Benchmark for orthorhombic perovskite SmFeO3

### Néel temperature
| source | value | notes |
|---|---|---|
| measured | 672 K | - |
| measured | 674 K | orthoferrite, canted antiferromagnet, printed as Tc |
| measured | 673 K | orthorhombic distorted perovskite, canted antiferromagnet, printed as Curie temperature |
| measured | 675 K | for Fe, roughly, of the Fe moments, from the magnetic susceptibility, on a single crystal |
| r²SCAN linear response, Monte Carlo | 626 K | calculated |

### Volume
| source | value | notes |
|---|---|---|
| measured | 11.64 Å³/atom | 296 K, diffraction |
| measured | 11.63 Å³/atom | diffraction |
| r²SCAN | 11.61 Å³/atom | calculated |
| r²SCAN+rVV10 | 11.51 Å³/atom | calculated |
| AM05 | 11.41 Å³/atom | calculated |
| PBE | 11.86 Å³/atom | calculated |
| PBEsol | 11.38 Å³/atom | calculated |
| HSE06 | 11.61 Å³/atom | calculated |
| BLYP | 12.28 Å³/atom | calculated |
| rev-vdW-DF2 | 11.62 Å³/atom | calculated |
| LDA | 10.38 Å³/atom | calculated |
| PBE0 | 11.61 Å³/atom | calculated |
| LAK | 11.96 Å³/atom | calculated |
| vdW-DF3-opt2 | 11.57 Å³/atom | calculated |
| RPBE | 12.22 Å³/atom | calculated |
| revTPSS | 11.63 Å³/atom | calculated |

### Density
| source | value | notes |
|---|---|---|
| measured | 7.257 g/cm³ | perovskite, from unit-cell volume |
| measured | 7.239 g/cm³ | single crystal, X-ray density, X-ray diffraction |
| measured | 7.26 g/cm³ | orthorhombic |
| r²SCAN+U | 7.22 g/cm³ | calculated |
| HSE06 | 7.27 g/cm³ | calculated |
| r²SCAN+rVV10 | 7.32 g/cm³ | calculated |
| r²SCAN | 7.26 g/cm³ | calculated |